Calculated properties

| Formula | Symmetry | Case | expt. | Functional | Remark | Result |
|---|---|---|---|---|---|---|
| Nb2CS | P63/mmc | on the lattice of Zr2CS | unstrained Nb2CS (P63/mmc): band gap = 0 eV (a metal, no gap) | rSCAN | - | calculated band gap 0.0 eV |
| RhMnGe | P-62m | - | - | SevenNet-l3i5 (machine-learned potential) | - | formation energy -0.4 eV/atom |
| Mg2GeSiN4 | I-4 | at 10 GPa | - | TASK | - | calculated smallest direct gap 4.988 eV |
| SiGe3O8 | C2 | uniaxially strained by +1% along [010] | - | HSE06 | - | calculated band gap 5.8 eV |
| Bi2SbS3 | P-3m1 | under 1 GPa | - | PBE+D3(BJ) | doubtful | density of states at the Fermi level 0.508 states/eV per atom |
| SnSi7C8 | R3m | - | - | LAK | doubtful: it includes the strain energy of another functional's geometry | formation energy -0.1 eV/atom |
| PbSi4C5 | P3m1 | - | - | GFN1-xTB (tight binding) | - | lowest optical phonon at the zone centre (negative if imaginary) 80.06 cm⁻¹ |
| Bi2MnTe4 | - | atomically thin sheet, -0.8% equibiaxial in-plane strain | - | HSE06 | - | net magnetic moment 0.7 μB/atom |
| BiIn3 | Fm-3m | - | - | r2SCAN | - | formation energy 0.1 eV/atom |
| Li3Fe3PdO8 | R-3m | +0.8% biaxial strain in the (0001) plane | - | MACE-MPA-0 (machine-learned potential) | - | energy relative to the unstrained cell 1.274 meV/atom; mean in-plane stress, positive in tension 2.411 GPa |
| MoVC2 | R-3m | - | - | PBEsol | without LO-TO splitting | highest zone-center phonon frequency 713 cm-1 |
| Ni5PdFeMn | Pmm2 | - | - | PET-OMat-S (machine-learned potential) | - | bulk modulus 165 GPa |
| HfTiO4 | P-4m2 | at 20 GPa | - | PBE0 | - | calculated smallest direct gap 4.784 eV |
| Ba3B2As4 | P212121 | - | - | PBEsol | - | hole mass (harmonic mean over directions) 1.554 m_e |
| rock-salt SnSe | - | - | volume = 27.27 Å³/atom (diffraction) | PET-MAD-S 1.6 (machine-learned potential) | - | volume 27 Å³/atom |
| ZnTe | P6422 | - | ZnTe (F-43m): volume = 28.08 Å³/atom (diffraction) | Stillinger-Weber (force field) | doubtful: it relaxed to a cell whose proportions differ from the given one's by over 8% | volume 27 Å³/atom |